Simulation summary

Compound, Symmetry, Case, Method, Calculated smallest valence-to-conduction band gap at the same k-point [eV], experiment
AgGaSnO4, I-4, on the lattice of AgScSnO4, DFT-HSE06, 2.654, -
ordered K₀.₅Na₀.₅BaBr₃, "R3, rhombohedral", -1.5% isotropic strain within the (0001) plane, DFT-r2SCAN, 5.253, -
LiNb₃O₈, "Cm, monoclinic", P = 2 GPa, DD-RSH-CAM, 5.132, "LiNb3O8 (P21/c) at ambient pressure: band gap 3.76 eV (powder, diffuse reflectance)"
MgBr2, R-3m, on the lattice of MgCl2, HSEsol, 5.965, unstrained MgBr2 (P-3m1): band gap 8.2 eV